First-principles data

As measured, unstrained VPt3 (phase not stated) has an ordered moment of 1 μB (for V, 1.7 K, atomically ordered).
Task: estimate the DFT-PBE result for Cu3Au-type VPt3 (-1.5% biaxial strain parallel to (111)).
Answer: average DOS within approximately ±0.2 eV of the Fermi level 1.098 states/eV per atom, mean Fermi velocity ⟨vF⟩ 2.592 10⁵ m/s, spin polarization P close to the Fermi level 72.45 %, largest local magnetic moment (spin contribution) 1.424 μB, E_strain 10.53 meV atom⁻¹ and average in-plane normal stress (+ tensile, − compressive) -7.663 GPa

Q: What does SevenNet-l3i5 (machine-learned potential) give for an isolated sheet of In4TeSeS2?
A: The lowest zone-center optical phonon frequency (negative if imaginary) is 30.72 cm-1.

Q: What does DFT-PBEsol give for tantalum niobium silicide (Ta2NbSi6) in C222?
A: The volume per atom is 14.3 Å³/atom.

Q: What does DFT-PBE give for NbNI in P-6m2 (remark: doubtful: it includes the strain energy of another functional's geometry)?
A: The ΔHf is -0.09 eV atom⁻¹.

Task: estimate the PET-OMat-S (machine-learned potential) result for lanthanum osmium silicide (LaOs3Si2) in P6/mmm (remark: without LO-TO splitting).
Answer: maximum zone-center phonon frequency (no LO-TO splitting) 427 cm-1

In the lab, unstrained PbTiO3 (tetragonal, P4mm) shows a highest zone-centre phonon of 794 cm⁻¹ (single crystal, A1(LO3) mode, Raman).
Q: What does DFT-PBE give for tetragonal PbTiO3 in P4mm (-0.8% uniaxial strain along [001]) (remark: without LO-TO splitting)?
A: The maximum zone-center phonon frequency (no LO-TO splitting) is 747 cm-1.

Q: What does DFT-PBEsol give for In5Sb4Bi in Imm2 (+0.75% biaxial strain parallel to (001))?
A: The longest In–X distance (X = first-shell neighbor) is 2.904 angstrom and the out-of-plane strain normal to (001) is -0.877 %.

Task: estimate the DFT-PBE result for cesium lead tin chloride (Cs2PbSnCl6) in P4/mmm.
Answer: ΔHf -1.54 eV atom⁻¹

Q: What does DFT (LDA) give for In2Al2N3As in Cm (+1.2% uniaxial strain along [010])?
A: The volume per atom is 15.0 Å³/atom.

Q: What does PBE+D3 give for SnSi3O8 in P2/m (remark: doubtful: it includes the strain energy of another functional's geometry)?
A: The ΔHf is -2.30 eV atom⁻¹.

Experiment gives unstrained Se (P3221) a smallest direct gap of 1.95 eV (at an unstated temperature).
Q: What does DFT-HSE06 give for trigonal elemental selenium in P3221 (+4.5% shear, axes [1-100] and [0001])?
A: The calculated minimum vertical band gap is 1.036 eV.

Q: What does DFT-PBE give for CdMgSSe in P3m1 (+1.5% strain along the [1-100] axis, no transverse cell relaxation)?
A: The conduction-band effective mass is 0.15 m_0.

Task: estimate the DFT-PBEsol result for zinc hafnium tin oxide (Zn2HfSnO6) in R3 (P = 8 GPa).
Answer: volume per atom 10.9 Å³/atom

Q: What does RPBE give for ZrSi5C6 in P3m1?
A: The conduction-band effective mass is 0.82 m_0.

Q: What does HSEsol give for magnesium cadmium zinc telluride (Mg2CdZn2Te5) in Imm2?
A: The calculated minimum vertical band gap is 2.198 eV.

Task: estimate the DFT (LDA) result for yttrium nickelate (YNiO3) in R-3c.
Answer: net magnetic moment μ 0.00 Bohr magnetons per atom

Task: estimate the DFT-PBEsol result for In2AlP2As in P3m1.
Answer: hole effective mass (harmonic mean over directions) 0.143 m_0

Q: What does DFT-PBEsol give for barium aluminum niobate (Ba2AlNbO6) in Fm-3m?
A: The ΔHf is -3.11 eV atom⁻¹.

Q: What does DFT-PBEsol give for chalcopyrite magnesium silicon diphosphide (uniaxially strained by +0.8% along [001])?
A: The mean strain normal to the load axis is -0.293 %.

Q: What does PBEsol+U give for calcium titanium tin oxide (Ca2TiSnO6) in P4/mmm (remark: doubtful)?
A: The conduction-band effective mass is 0.71 m_0.

Q: What does DFT-r2SCAN give for an isolated sheet of chromic chloride (CrCl3)?
A: The hole effective mass (harmonic mean over directions) is 3.238 m_0 and the largest local magnetic moment (spin contribution) is 2.920 μB.

Q: What does DFT-PBE give for Si2CN4 in Aea2 (+1.2% biaxial strain in the (001) plane)?
A: The conduction-band effective mass is 1.09 m_0.

Q: What does DFT-r2SCAN give for an isolated sheet of tantalum(IV) selenide (TaSe2)?
A: The work function is 4.73 eV.

Task: estimate the WC result for hafnium tin titanium oxide (HfSn2TiO8) in C2/m.
Answer: conduction-band effective mass 0.51 m_0

Q: What does DFT-PBE give for hafnium titanium silicide (HfTiSi2) in Pmn21 (-0.75% biaxial strain parallel to (001))?
A: The a-axis lattice constant is 3.688 angstrom, the b-axis length is 6.664 angstrom, the unit-cell edge length c is 5.164 angstrom, the ρ is 7.392 g cm⁻³, the mean distance to the closest neighbouring atom is 2.525 angstrom and the minimum first-shell coordination distance d_min of Ti is 2.568 angstrom.

Q: What does HSE06@PBE give for In8P7As in Fmm2?
A: The calculated minimum vertical band gap is 1.182 eV.

Q: What does DFT-PBEsol give for BaZrPb2Se7 in Imma (at 1.5 GPa)?
A: The a-axis lattice constant is 8.541 angstrom, the b-axis length is 9.453 angstrom, the unit-cell edge length c is 15.87 angstrom, the ρ is 6.199 g cm⁻³, the mean distance to the closest neighbouring atom is 2.800 angstrom and the minimum first-shell coordination distance d_min of Se is 2.699 angstrom.

Task: estimate the DFT (LDA) result for zinc-blende ZnS in F-43m (-0.5% biaxial strain parallel to (111)).
Answer: E_strain 0.500 meV atom⁻¹ and average in-plane normal stress (+ tensile, − compressive) -0.867 GPa

Q: What does DFT-PBE give for Al2PAs in R3m (-1.2% biaxial strain parallel to (0001))?
A: The static εr is 10.8.

Task: estimate the optB88-vdW result for CsTiSSe in Pmm2.
Answer: calculated Eg 0.00 eV

Task: estimate the MACE-MPA-0 (machine-learned potential) result for AlB5N6 in Amm2 (remark: doubtful: it includes the strain energy of another functional's geometry).
Answer: ΔHf -1.06 eV atom⁻¹

Task: estimate the PET-OMat-S (machine-learned potential) result for TiPtAl2 intermetallic in Pmn21.
Answer: volume per atom 15.5 Å³/atom